{"formula": "Cs2HgBr", "sg": "No. 63", "xc": "PBEsol", "Debye temperature from elastic constants [K]": 80.67}
{"formula": "1T-PtS2", "case": "Na(Pt), 1 in 9", "xc": "LDA", "remark": "doubtful", "net μ_spin per cell [μ_B]": 0.481, "highest spin magnetic moment among all atomic sites [μ_B]": 0.063}
{"formula": "(11-20)-oriented BaCu2Se2 surface", "sg": "No. 164", "case": "8.3 Å film", "xc": "HISS+SOC", "theoretical minimum vertical band gap [eV]": 2.245, "experiment": "BaCu2Se2 (Pnma): optical gap = 1.8 eV (roughly, at room temperature, by optical transmission and diffuse reflectance, on a polycrystal)"}
{"formula": "(110)-oriented ScHfAu4 surface", "sg": "No. 123", "case": "7.5 Å film", "xc": "HSE06", "DOS near E_F (about ±0.2 eV) [states/eV per atom]": 0.485}